Calculated properties

Within DFT (r2SCAN), the magnesium rhodium hydride Mg4Rh2H11 (space group #99) is found to have an energy of formation of -0.32 eV/atom.
Within DFT (r2SCAN), Na2BeF4 (space group P21/c) is found to have a static permittivity of 6.1.
Within linear response in r²SCAN, the titanium indium hydride Ti7InH4 (space group #123) is found to have an electron-phonon coupling λ in r2SCAN of 0.42.
Within DFT (r2SCAN), T′-Eu2CuO4 is found to have a volume of 12.9 Å³/atom.
Within DFT (r2SCAN), Ba4TlSn3 (space group Pmm2) is found to have an energy of formation of -0.77 eV/atom.
Li3AuS2 (space group Ibam) was studied in r²SCAN+D4, where its volume equals 16.9 Å³/atom. When Li3AuS2 (Ibam) is measured, the volume is 17.04 Å³/atom (153 K, diffraction).
B1 Rb1 Se3 Tl2 (space group #11) was studied in hybrid DFT (HSE06), where its calculated band gap equals 1.70 eV.
As6 Ca5 Sb2 (space group #12) was studied in DFT (r2SCAN), where its energy of formation equals -0.97 eV/atom.